Al2CoCu (Cmme), -1.5% biaxial strain in the (001) plane by PBE -> lattice parameter along the a axis 4.945 Å, lattice parameter b 7.788 Å, c 5.079 Å, density 5.991 g/cm³, average nearest-neighbor distance ⟨d_NN⟩ 2.476 Å, minimum first-shell coordination distance d_min of Co 2.475 Å
ordered Zr0.5Ti0.5Si2 (F222) by PBE -> lattice parameter along the a axis 4.972 Å, lattice parameter b 8.512 Å, c 8.794 Å, density 4.487 g/cm³, average nearest-neighbor distance ⟨d_NN⟩ 2.607 Å
B2NP (R3m), Pm order with 50% unlike pairs by PBE -> lattice parameter along the a axis 2.940 Å, c 14.30 Å, density 3.118 g/cm³, average nearest-neighbor distance ⟨d_NN⟩ 1.694 Å
ZnSiN2 (zinc silicon nitride) (R3m) by PBEsol -> lattice parameter along the a axis 3.058 Å, c 15.49 Å, density 4.822 g/cm³, average nearest-neighbor distance ⟨d_NN⟩ 1.779 Å
VAsO5 (vanadyl arsenate) (P21/c) by PBE+U -> lattice parameter along the a axis 6.447 Å, lattice parameter b 9.347 Å, c 9.112 Å, lattice angle β of the conventional cell 135.0 deg; vs experiment: a = 6.334, b = 8.283 Å (single crystal, 298 K, single-crystal X-ray diffraction, on the paper's own axes)
InNi2Sn (Fm-3m) by PBE -> lattice parameter along the a axis 6.332 Å, density 9.183 g/cm³, average nearest-neighbor distance ⟨d_NN⟩ 2.742 Å, minimum first-shell coordination distance d_min of In 2.742 Å, d_max from In to its first coordination shell 2.742 Å
NiPS3 (nickel thiophosphate), 2D sheet by PBE (remark: not the ground state) -> lattice parameter along the a axis 5.838 Å, average nearest-neighbor distance ⟨d_NN⟩ 2.141 Å, thickness excluding van der Waals radii 3.054 Å
CoFe2Mn (R3m), -1% biaxial strain in the (0001) plane by PBE (remark: doubtful) -> lattice parameter along the a axis 2.460 Å, c 24.52 Å, density 8.744 g/cm³, average nearest-neighbor distance ⟨d_NN⟩ 2.446 Å, minimum first-shell coordination distance d_min of Mn 2.431 Å, d_max from Mn to its first coordination shell 2.485 Å